At the HSE06 level, Bi3SeTe2 (space group P-3m1) shows a calculated band gap of 0.00 eV. At the HSE06 level, Na3Mo(PO4)2 (space group P-3m1) shows a calculated band gap of 3.56 eV. At the HSE06 level, AsPbRb (space group P3m1) shows a calculated band gap of 0.66 eV. According to HSE06, Eu2O7SbV (space group Ima2) has a calculated band gap of 0.18 eV. At the HSE06 level, Cs2F12NaTi3 (space group R-3m) shows a calculated band gap of 3.19 eV. According to HSE06, AgFRaTe (space group P4/nmm) has a calculated band gap of 2.21 eV. At the GW (G0W0 from r2SCAN) level, O6Pb3Ti (space group Cmc21) shows a calculated band gap of 2.22 eV. According to HSE06, BiMg2 (space group P4/nmm) has a calculated band gap of 0.00 eV. At the HSE06 level, Ba2K3NpS6 (space group C2/m) shows a calculated band gap of 1.75 eV. According to GW (G0W0 from r2SCAN), La4Se7S (space group P1) has a calculated band gap of 0.76 eV. According to HSE06, As3Ba3Y (space group P21/c) has a calculated band gap of 1.97 eV. At the HSE06 level, YBi (space group P63/mmc) shows a calculated band gap of 0.00 eV. As measured, YBi (Fm-3m) has a band gap of 0 eV (metallic, no gap). At the HSE06 level, Bi2Ca3Li3Sb (space group P-62m) shows a calculated band gap of 1.40 eV. According to r2SCAN+rVV10, CdCl6RbY (space group P-31c) has a calculated band gap of 4.89 eV. According to r2SCAN, AsMg3N (space group P4/mbm) has a calculated band gap of 2.02 eV. According to r2SCAN, CuFeV (space group Cmcm) has a calculated band gap of 0.00 eV.